Compound & Space group & Case & Functional & Result & expt. \\
\hline
triclinic C14H20MnN2O10 & P-1 & - & vdW-DF2 & formation energy per atom -0.63 eV/atom & - \\
V5Cr3 & P4/mmm & +2% uniaxial strain along [110], other dimensions held & PET-OMat-S (machine-learned potential) & elastic strain energy 3.669 meV/atom; axial stress under uniaxial loading (tensile positive) 4.561 GPa & - \\
tetragonal CrMoO8Sm2 & I-4m2 & +1.5% [001] uniaxial strain & DFT (PBEsol) & net magnetization 1.00 Bohr magnetons per atom & - \\
orthorhombic FeMnO7Sr3 & Cmmm & - & DFT (r2SCAN) & density ρ 5.500 g/cm^3; mean nearest-neighbour distance 2.077 Å; length of lattice vector a 5.415 Å; cell length b 20.00 Å; c-axis lattice parameter 5.416 Å & - \\
CdO & Fm-3m & -3% uniaxial strain along [001] & hybrid DFT (HSE06) & mean atomic volume 13.1 A^3/atom & unstrained CdO (Fm-3m): volume = 12.94 Å³/atom (diffraction) \\
hexagonal P3Sc7 & P63mc & - & hybrid DFT (HSE06) & mean atomic volume 19.8 A^3/atom & - \\
AlN & Fm-3m & -3% uniaxial strain along [110], other dimensions held & hybrid DFT (HSE06) & calculated smallest valence-to-conduction band gap at the same k-point 7.620 eV; hole effective mass mh* harmonically averaged over directions 0.597 m₀; elastic strain energy 16.47 meV/atom; axial stress under uniaxial loading (tensile positive) -21.99 GPa & AlN (F-43m): smallest direct gap = 5.93 eV (film, spectroscopic ellipsometry) \\
rhombohedral Ge8Ir6MoW & R3 & - & BEEF-vdW & DOS within ~0.4 eV of EF 0.483 states/eV per atom & - \\
trigonal CdSSn & P3m1 & +1.2% (0001) biaxial strain & DFT (r2SCAN) & mean atomic volume 24.2 A^3/atom & - \\
trigonal SbSe2 & P-3m1 & - & DFT (LDA) & DOS within ~0.2 eV of EF 0.566 states/eV per atom; average Fermi velocity 4.624 10⁵ m/s & - \\
tetragonal Al8Cu4Lu & I4/mmm & - & rVV10 & mean atomic volume 15.2 A^3/atom & - \\
trigonal Cd3MgS6Zn2 & P3m1 & - & DFT (PBEsol) & hole effective mass mh* harmonically averaged over directions 0.479 m₀; Voigt–Reuss–Hill shear modulus 20.20 GPa; Young's modulus (Voigt–Reuss–Hill average) 54.90 GPa; second-order elastic constant C11 90.54 GPa; second-order elastic constant C12 51.22 GPa & - \\
rhombohedral CdHgSTe & R3m & - & DFT (PBEsol) & second-order elastic constant C44 11.93 GPa; isotropic Poisson ratio (VRH) 0.367; isotropic aggregate VP 3.182 km/s; polycrystalline shear wave velocity 1.460 km/s; Debye temperature from elastic wave velocities 158.3 K & - \\
monoclinic Bi3GaS3Te3 & Pm & (001)-plane biaxial strain: +2.4%, cell clamped out of plane & r2SCAN+rVV10 & onset of the high-absorption region (α ≥ 10/μm) 1.824 eV; 589 nm reflectivity 46.18 %; index of refraction n for 589 nm light 4.958; extinction coefficient at 589 nm 1.162; index of refraction n for 193 nm light 0.963; extinction coefficient at 193 nm 1.495 & - \\
triclinic C8H7ClO2Ru & P-1 & (001)-plane biaxial strain: +3%, cell clamped out of plane & HSE06+D3(BJ) & calculated smallest valence-to-conduction band gap at the same k-point 4.019 eV & - \\
cubic AgCdPd2 & Fm-3m & - & DFT (LDA) & DOS within ~0.2 eV of EF 0.242 states/eV per atom; average Fermi velocity 8.514 10⁵ m/s & - \\